r2SCAN run on NaZrS2 (R3m, no. 160) finished: density of states N(E) averaged over approximately EF ± 0.2 eV = 0.400 states/eV per atom, average vF = 4.976 10⁵ m/s
AM05 run on LaTiO2S (P4/mmm, no. 123) finished: density of states N(E) averaged over approximately EF ± 0.2 eV = 0.375 states/eV per atom
HSE06@PBE run on Ca2F3Cl (R3m), at 2 GPa finished: computed smallest valence-to-conduction band gap at the same k-point = 7.513 eV
PBE run on Si3Ge3N8 (Pm), -0.75% biaxial strain in the (001) plane finished: effective mass of electrons = 0.45 m₀
PBE run on ordered Sn0.5Si0.5O2 (F-43m, no. 216), lattice fixed to that of TiSiO4 finished: computed band gap = 3.6 eV
r2SCAN+D3(BJ) run on Y2Bi2Se3Te3 (Cm, no. 8), -1.5% isotropic strain within the (100) plane finished: computed band gap = 1.3 eV
SevenNet-l3i5 (machine-learned potential) run on CuNbO3 (R3c, no. 161) finished: ΔHf = -1.8 eV per atom
r2SCAN run on beta-Ag2Te finished: volume per atom = 23 Å³ per atom [lab value: volume = 22.56 Å³/atom (297 K, diffraction)]
MACE-MPA-0 (machine-learned potential) run on Hf3ZrN4 (Cmmm) finished: B0 = 272 GPa
PBE+U run on Sr3Ga2CrO8 (P21) finished: volume per atom = 13 Å³ per atom
PBE0 run on ilmenite-type CoTiO3 finished: largest single-site spin moment (m_max) = 2.600 μB [lab value: ordered moment = 3.08 μB (for Co, at 1.5 K, by neutron diffraction, on a powder)]
PBE run on CuAlCr4S8 (F-43m, no. 216), -1% isotropic strain within the (111) plane finished: largest single-site spin moment (m_max) = 2.980 μB [lab value: unstrained CuAlCr4S8 (F-43m): ordered moment = 2.2 μB (for Cr, 2 K, powder neutron diffraction)]